Computed values

According to DFT (PBEsol), tetragonal lutetium nickel silicide (LuNi2Si2) in I4/mmm has a C33 of 254.1 GPa, a C44 of 86.36 GPa, a VRH Poisson's ratio of 0.295, a longitudinal sound velocity v_l (polycrystalline) of 5.529 km s⁻¹, an isotropic aggregate V_S of 2.981 km s⁻¹ and a θ_D^el of 409.9 K.

At the DFT (PBEsol) level, tetragonal ordered Ge0.75Si0.25 in P-4m2 ((001) in-plane biaxial strain of -1.5%) shows a C33 of 139.3 GPa, a C44 of 65.51 GPa, a strain energy E_s of 4.489 meV/atom, an average in-plane stress (tensile positive) of -2.202 GPa, a VRH Poisson's ratio of 0.228 and a longitudinal sound velocity v_l (polycrystalline) of 5.700 km s⁻¹.

According to DFT (PBEsol), CsSbF6 in R-3 has a C33 of 26.91 GPa, a C44 of 3.52 GPa, a VRH Poisson's ratio of 0.260, a longitudinal sound velocity v_l (polycrystalline) of 2.191 km s⁻¹, an isotropic aggregate V_S of 1.249 km s⁻¹ and a θ_D^el of 156.8 K.

At the DFT (PBEsol) level, CuAu-ordered GaAlN2 in P-4m2 shows a C33 of 274.4 GPa, a C44 of 162.0 GPa, a VRH Poisson's ratio of 0.259, an empirically estimated Vickers hardness of 16.83 GPa, a longitudinal sound velocity v_l (polycrystalline) of 8.507 km s⁻¹ and an isotropic aggregate V_S of 4.849 km s⁻¹.

At the DFT (PBEsol) level, rhombohedral sodium phosphide (NaP3) in R-3m shows a C33 of 19.99 GPa, a C44 of 1.09 GPa, a VRH Poisson's ratio of 0.442, a longitudinal sound velocity v_l (polycrystalline) of 3.130 km s⁻¹, an isotropic aggregate V_S of 1.012 km s⁻¹ and a θ_D^el of 109.9 K.

At the DFT (PBEsol) level, trigonal titanium tungsten aluminum carbide (TiW3Al2C2) in P3m1 shows a C33 of 342.7 GPa, a C44 of 151.3 GPa, a VRH Poisson's ratio of 0.247, a longitudinal sound velocity v_l (polycrystalline) of 5.732 km s⁻¹, an isotropic aggregate V_S of 3.321 km s⁻¹ and a θ_D^el of 465.7 K.

According to DFT (PBEsol), GaAl2N3 in I-4m2 has a C33 of 276.9 GPa, a C44 of 167.5 GPa, a VRH Poisson's ratio of 0.259, an empirically estimated Vickers hardness of 17.15 GPa, a longitudinal sound velocity v_l (polycrystalline) of 9.062 km s⁻¹ and an isotropic aggregate V_S of 5.169 km s⁻¹.

According to DFT (PBEsol), GaAlP2 in P-4m2 has a C33 of 131.3 GPa, a C44 of 62.83 GPa, a VRH Poisson's ratio of 0.260, an empirically estimated Vickers hardness of 7.427 GPa, a longitudinal sound velocity v_l (polycrystalline) of 6.831 km s⁻¹ and an isotropic aggregate V_S of 3.892 km s⁻¹.

At the DFT (PBEsol) level, trigonal HfSiC2 in P3m1 ((0001) in-plane biaxial strain of -1.6%) shows a C33 of 274.1 GPa, a C44 of 27.62 GPa, a strain energy E_s of 5.496 meV/atom, an average in-plane stress (tensile positive) of -4.127 GPa, a VRH Poisson's ratio of 0.362 and a longitudinal sound velocity v_l (polycrystalline) of 5.848 km s⁻¹.

According to DFT (PBEsol), rhombohedral BAlN2 in R3m has a C33 of 673.4 GPa, a C44 of 120.4 GPa, a VRH Poisson's ratio of 0.264, an empirically estimated Vickers hardness of 21.37 GPa, a longitudinal sound velocity v_l (polycrystalline) of 11.51 km s⁻¹ and an isotropic aggregate V_S of 6.517 km s⁻¹.

According to DFT (PBEsol), tetragonal strontium ruthenium phosphide (SrRu2P2) in I4/mmm has a C33 of 81.90 GPa, a C44 of 42.08 GPa, a VRH Poisson's ratio of 0.240, a longitudinal sound velocity v_l (polycrystalline) of 5.146 km s⁻¹, an isotropic aggregate V_S of 3.009 km s⁻¹ and a θ_D^el of 380.6 K.

At the DFT (PBEsol) level, rhombohedral tantalum tungsten molybdenum carbide (TaWMoC2) in R3m shows a C33 of 486.0 GPa, a C44 of 130.2 GPa, a direction-averaged Drude plasma frequency of 4.610 eV, a basal-plane Drude plasma energy ħω_p of 4.771 eV, a Drude ħω_p (c-axis component) of 4.269 eV and an orientationally averaged ρλ figure of merit of 11.02 10⁻¹⁶ Ω m².

According to DFT (LDA), tetragonal B3As2Sb in I-4m2 has a C33 of 256.1 GPa, a C44 of 135.1 GPa, a VRH Poisson's ratio of 0.153, an empirically estimated Vickers hardness of 17.62 GPa, a longitudinal sound velocity v_l (polycrystalline) of 7.031 km s⁻¹ and an isotropic aggregate V_S of 4.498 km s⁻¹.

According to DFT (PBEsol), hexagonal tantalum zirconium niobium nitride (TaZr2NbN4) in P-6m2 has a C33 of 593.5 GPa, a C44 of 148.7 GPa, a VRH Poisson's ratio of 0.261, a longitudinal sound velocity v_l (polycrystalline) of 7.453 km s⁻¹, an isotropic aggregate V_S of 4.240 km s⁻¹ and a θ_D^el of 630.3 K.

According to DFT (PBEsol), MgCdS2 in P3m1 has a C33 of 88.99 GPa, a C44 of 15.24 GPa, a VRH Poisson's ratio of 0.369, a longitudinal sound velocity v_l (polycrystalline) of 4.836 km s⁻¹, an isotropic aggregate V_S of 2.206 km s⁻¹ and a θ_D^el of 257.9 K.

According to DFT (r2SCAN), Ti2NbCN2 in P3m1 has a C33 of 516.7 GPa, a C44 of 212.2 GPa, a VRH Poisson's ratio of 0.229, a longitudinal sound velocity v_l (polycrystalline) of 9.396 km s⁻¹, an isotropic aggregate V_S of 5.568 km s⁻¹ and a θ_D^el of 849.0 K.

According to DFT (PBEsol), trigonal AlBP2 in P3m1 has a C33 of 303.3 GPa, a C44 of 54.85 GPa, a VRH Poisson's ratio of 0.228, an empirically estimated Vickers hardness of 10.88 GPa, a longitudinal sound velocity v_l (polycrystalline) of 8.820 km s⁻¹ and an isotropic aggregate V_S of 5.235 km s⁻¹.

According to DFT (PBEsol), trigonal yttrium aluminum nitride (YAlN2) in P3m1 ((0001) in-plane biaxial strain of +1%) has a C33 of 187.1 GPa, a C44 of 42.15 GPa, a strain energy E_s of 1.399 meV/atom, an average in-plane stress (tensile positive) of 1.598 GPa, a VRH Poisson's ratio of 0.353 and a longitudinal sound velocity v_l (polycrystalline) of 6.763 km s⁻¹.

According to DFT (PBEsol), trigonal strontium gallium tin hydride (SrGaSnH) in P3m1 ((0001) in-plane biaxial strain of -0.8%) has a C33 of 55.67 GPa, a C44 of 33.41 GPa, a strain energy E_s of 1.192 meV/atom, an average in-plane stress (tensile positive) of -1.045 GPa, a VRH Poisson's ratio of 0.203 and a longitudinal sound velocity v_l (polycrystalline) of 4.125 km s⁻¹.

According to DFT (PBEsol), tetragonal ordered Mg0.5Hg0.5Se in P-4m2 (lattice fixed to that of MgCdSe2) has a C33 of 59.82 GPa, a C44 of 20.25 GPa, a VRH Poisson's ratio of 0.378, a longitudinal sound velocity v_l (polycrystalline) of 3.475 km s⁻¹, an isotropic aggregate V_S of 1.541 km s⁻¹ and a θ_D^el of 172.3 K.

At the DFT (PBEsol) level, magnesite (magnesium carbonate) shows a C33 of 150.3 GPa, a C44 of 56.17 GPa, a VRH Poisson's ratio of 0.253, a longitudinal sound velocity v_l (polycrystalline) of 8.215 km s⁻¹, an isotropic aggregate V_S of 4.724 km s⁻¹ and a θ_D^el of 743.2 K. Experiment gives it a C33 of 156 GPa (magnesite), a C44 of 54.8 GPa (magnesite, 298 K), a Poisson's ratio of 0.251 (calcite type, 298 K, Hill average of single-crystal stiffnesses, ultrasonic pulse), a longitudinal speed of sound of 8.241 km/s (calcite type, 298 K, Hill average from measured single-crystal stiffnesses, ultrasonic pulse), a transverse speed of sound of 4.75 km/s (magnesite) and a Debye temperature of 746.8 K (single crystal, 298 K, from elastic constants, Hill average from single-crystal elastic constants, ultrasonic pulse).

At the DFT (PBEsol) level, rhombohedral lead magnesium selenide (PbMgSe2) in R-3m (lattice fixed to that of PbCdSe2) shows a C33 of 84.13 GPa, a C44 of 34.50 GPa, a VRH Poisson's ratio of 0.269, a longitudinal sound velocity v_l (polycrystalline) of 3.690 km s⁻¹, an isotropic aggregate V_S of 2.076 km s⁻¹ and a θ_D^el of 234.4 K.

According to DFT (PBEsol), wurtzite ZnS in P63mc (+1% biaxial strain in the (0001) plane) has a C33 of 143.9 GPa, a C44 of 28.72 GPa, a strain energy E_s of 1.311 meV/atom, an average in-plane stress (tensile positive) of 1.558 GPa, a VRH Poisson's ratio of 0.304 and a longitudinal sound velocity v_l (polycrystalline) of 5.362 km s⁻¹. Measurements on unstrained ZnS (F-43m) find a longitudinal speed of sound of 5.4 km/s (from the elastic moduli and density). Measurements on unstrained ZnS (P63mc) find a C33 of 140 GPa (single crystal, ultrasonic), a C44 of 28.6 GPa and a Poisson's ratio of 0.31 (single crystal).

According to DFT (PBEsol), tetragonal TiNbCN in I4_1md has a C33 of 616.2 GPa, a C44 of 168.0 GPa, a VRH Poisson's ratio of 0.224, a longitudinal sound velocity v_l (polycrystalline) of 9.201 km s⁻¹, an isotropic aggregate V_S of 5.486 km s⁻¹ and a θ_D^el of 833.2 K. When TiNbCN (alloy, Fm-3m) is measured, the Poisson's ratio is 0.22 (sound velocity).